At the DFT-r2SCAN level, H3 Mg1 Na1 in R-3c shows a calculated band gap Eg of 4.23 eV.
At the DFT-PBEsol level, Cd1 Te1 Zr2 in Fm-3m (wavelength: 633, thickness: 10) shows a minimum principal-axis plasma energy ħω_p,min of 4.20 eV, an optical reflectivity at a wavelength of 633 nm of 74 %, a plasmonic quality factor −ε1/ε2 at 633 nm of 1.12, a color coordinate L* of 84, an a* of 6 and a b* of 4.
At the DFT-r2SCAN level, Na6 O1 S2 in P-62m shows a mass density of 2.23 g/cm³, a decomposition energy (negative if stable) of 103 meV/atom and an E_coh of 2.89 eV per atom.
According to DFT-r2SCAN, Ba1 In9 Ir2 in P6/mmm has a heat of formation of -0.40 eV per atom.
At the DFT-PBEsol level, NbS in P-6m2 shows a logarithmic average phonon frequency ω_log of 24.4 meV, a defect-free London length λL of 39 nm, a clean-limit coherence length of 176 nm, a superconducting gap anisotropy on the Fermi surface of 76 % and a product λ⟨ω²⟩ of EPC constant and mean square phonon frequency of 468 meV².
At the PBEsol, quasi-harmonic to first order level, La3 O1 Sc1 in Pm-3m shows a PBEsol coefficient of linear thermal expansion (CLTE) at 300 K, averaged over the three axes of 10.1 ppm/K, a DFT-PBEsol average linear TEC in the range 300–1000 K of 11.0 ppm/K, a thermodynamic Gruneisen parameter γth from PBEsol at T = 300 K of 1.17 and an αV BT (300 K, PBEsol) of 1.83 MPa/K.
According to Boltzmann equation in PET-MAD, on a structure that the potential relaxed and DFT didn't, half-Heusler LiCdAs in F-43m (temperature: 300, grain: 50) has an average lattice thermal conductivity at 300 K from the Boltzmann transport equation with a machine-learned potential of 6.58 W m⁻¹ K⁻¹, a maximum directional lattice thermal conductivity κ_lat at T = 300 K (BTE with MLIP force constants) of 6.58 W m⁻¹ K⁻¹, a lattice contribution to the thermal conductivity at 300 K, minimized over direction (Boltzmann equation, ML interatomic potential) of 6.58 W m⁻¹ K⁻¹, a κL,max/κL,min at 300 K (MLIP, BTE) of 1.00, a direction-averaged LTC in the isotopically pure limit at 300 K (MLP-based phonon BTE) of 6.87 W m⁻¹ K⁻¹ and a mode-averaged relative phonon linewidth ⟨Γ/ω⟩ (MLFF + BTE, 300 K) of 2.2 %.
According to r²SCAN+rVV10, YThTe4Cl in I4mm has a heat of formation of -1.43 eV per atom.
At the DFT-r2SCAN level, Ca1 Cd1 Mg1 in Pnma shows a heat of formation of -0.27 eV per atom.
According to G0W0 from r²SCAN, Cl11 Cs1 Hg5 in C2/m has a calculated smallest vertical QP gap minus fundamental QP gap (G₀W₀ without e–h interaction) of 0.26 eV.
According to DFT-HSE06, Ba2 O6 Pt1 Ti1 in Fm-3m has a calculated lowest direct bandgap of 2.48 eV.
According to DFT-r2SCAN, Ba2 In1 Nb1 O6 in Fm-3m has a dn_avg/dP of -0.94 10⁻³ per GPa, a maximum stress-optic constant C of 2.61 per TPa, a maximum acousto-optical figure of merit n⁶p²/(ρv³) for longitudinal sound waves of 0.44 10⁻¹⁵ s³/kg and a maximum Brillouin figure of merit n⁷p²/(ρv) of 4.1 10⁻⁹ m² s/kg.
At the DFT-PBE level, delafossite CuTaN2 in R-3m shows a magnetization M of 0.00 Bohr magnetons per atom.
According to isotropic Eliashberg theory in PBEsol, As1 Pd5 Sn1 in P4/mmm has a Tc (isotropic Migdal–Eliashberg) of 0.0 K.
According to DFT-r2SCAN, As1 Cs1 Li1 Mg1 in P-3m1 has a heat of formation of -0.53 eV per atom.
According to a calculation of the electrons' pair interaction (RPA screening on LDA's bands), LiRuGa2 in Fm-3m has a Fermi-surface-averaged screened Coulomb interaction μ of 0.25.
According to DFT-r2SCAN, B1 Si2 Tc2 Y1 in P4/mmm has a mass density of 6.41 g/cm³, an E_coh of 6.04 eV per atom and a DOS at the Fermi level of 0.386 per eV per atom.
At the DFT-r2SCAN level, B1 Na1 O2 in Pnma shows an average volume per atom of 12.9 Å³ per atom. In experiments on B1 Na1 O2 (R-3c), the volume is 11.08 Å³/atom (diffraction).
According to a learned potential, Reuss's bound at 300 K, on a structure that the potential relaxed and DFT didn't, Mg1 Pd3 in Pm-3m has a Reuss bulk modulus at 300 K from a machine-learning interatomic potential of 142.2 GPa.
At the r²SCAN+rVV10, averaged at 300 K level, Al1 As1 Be2 Se2 in Pmn21 shows an average hole effective mass of 0.41 m0.
At the r²SCAN+rVV10 level, Hg4SbTe3 in P-43m shows a magnetization M of 0.00 Bohr magnetons per atom.
At the DFT-r2SCAN level, Au3 Ge1 Sr1 in I4mm shows a heat of formation of -0.54 eV per atom.
At the r²SCAN+rVV10 level, O1 Pb2 Se1 in Pmmn shows a calculated band gap Eg of 1.12 eV.
At the DFT-r2SCAN level, B1 Be1 Os2 in P-6m2 shows an average volume per atom of 10.8 Å³ per atom.
According to DFT-HSE06, Be4 S5 Zn1 in I-4 has a calculated lowest direct bandgap of 4.66 eV, a mass density of 2.84 g/cm³ and a decomposition energy (negative if stable) of 17 meV/atom.
At the DFT-PBEsol level, Mg4 Pd1 Pt3 in P4/mmm shows a resistivity ρ at 300 K of 3.3 μΩ·cm.
At the r²SCAN+rVV10 level, Br1 Cr2 I1 S2 in Pmm2 shows an average volume per atom of 23.9 Å³ per atom.
According to DFT-r2SCAN, Zr4RuPt in I422 (wavelength: 633, thickness: 10) has a b* of 2, a chroma of 2, an integrated solar absorptance A_sol of an optically flat surface of 38 %, a luminous transmittance in daylight (10 nm film) of 19 %, a hyperbolic bandwidth of 0.00 eV and a reflectance contrast between polarisations at 633 nm of 1 points.
According to r²SCAN+rVV10, TlYO in P4/nmm has a mass density of 8.40 g/cm³, a decomposition energy (negative if stable) of 12 meV/atom, an E_coh of 5.50 eV per atom and a DOS at the Fermi level of 0.32 per eV per atom.
According to DFT-PBEsol, Hg1 O3 Pb1 in R-3c has an average volume per atom of 14.1 Å³ per atom.
At the r²SCAN+rVV10 level, H2 P2 Pt1 in Pbca shows a wavenumber of the lowest optical phonon at the Γ point of 34 cm-1 and a highest Γ-point phonon frequency including LO–TO splitting of 1988 cm-1.
According to r²SCAN+rVV10, Be1 Li1 P1 in R-3m has a mass density of 1.95 g/cm³, a decomposition energy (negative if stable) of 45 meV/atom and an E_coh of 3.64 eV per atom. As measured, Be1 Li1 P1 (anti-PbFCl type, P4/nmm) has a density of 1.98 g/cm³.